First-principles data

Q: What does PBEsol give for CoNi3Ge2Si2 (Pm, no. 6) ((001) plane strained biaxially by +0.5%)?
A: The volume is 12.4 Å³/atom.

Task: estimate the BKS (force field) result for orthorhombic tridymite (SiO2) (C222_1, no. 20) ((100) plane strained biaxially by +3%).
Answer: volume 15.9 Å³/atom
When unstrained SiO2 (C2221) is measured, the volume is 15.08 Å³/atom (diffraction).

Q: What does PBE+D3 give for alpha-NaAlO2 (R-3m)?
A: The volume is 9.5 Å³/atom.

Q: What does rigid-ion Morse (force field) give for andalusite (Al2SiO5) (uniaxial strain ∥ [001]: +3%)?
A: The volume is 10.6 Å³/atom.
Experimentally, unstrained Al2SiO5 (Pnnm) has a volume of 10.70 Å³/atom (298 K, diffraction).